DFT results

We ran PET-OMAD-S (machine-learned potential) on GeTiO4 (Pmc21, orthorhombic) and found that its cell volume per atom is 13.7 Å^3/atom.
When Cr4N (Cmmm, orthorhombic) (7.5 GPa) is calculated with mBEEF, the cell volume per atom is 9.9 Å^3/atom.
As measured, unstrained La2O3 (Ia-3) has a volume of 18.62 Å³/atom (diffraction). We ran PET-OMAD-S (machine-learned potential) on A-lanthana (+3% uniaxial strain parallel to [11-20]) (remark: doubtful: it relaxed to a cell whose proportions differ from the given one's by over 8%) and found that its cell volume per atom is 16.0 Å^3/atom.
When Mo2VHf2 (R-3m, rhombohedral) (+3.6% uniaxial strain parallel to [11-20]) is calculated with PBEsol, the cell volume per atom is 17.0 Å^3/atom.
In the lab, unstrained Ca5B3O9F (Cm) shows a volume of 12.59 Å³/atom (diffraction). We ran MACE-MPA-0 (machine-learned potential) on Ca5B3O9F (Cm, monoclinic) (-1.5% uniaxial strain parallel to [010]) and found that its cell volume per atom is 12.9 Å^3/atom.
When NiRuSrSi2 (I-4m2, tetragonal) is calculated with AM05, the cell volume per atom is 16.8 Å^3/atom.
We ran r²SCAN on Zn3Au4Ti (P4/mmm, tetragonal) and found that its cell volume per atom is 16.0 Å^3/atom.
We ran GAM on AlGaAgCuO4 (I-4, tetragonal) and found that its cell volume per atom is 13.2 Å^3/atom.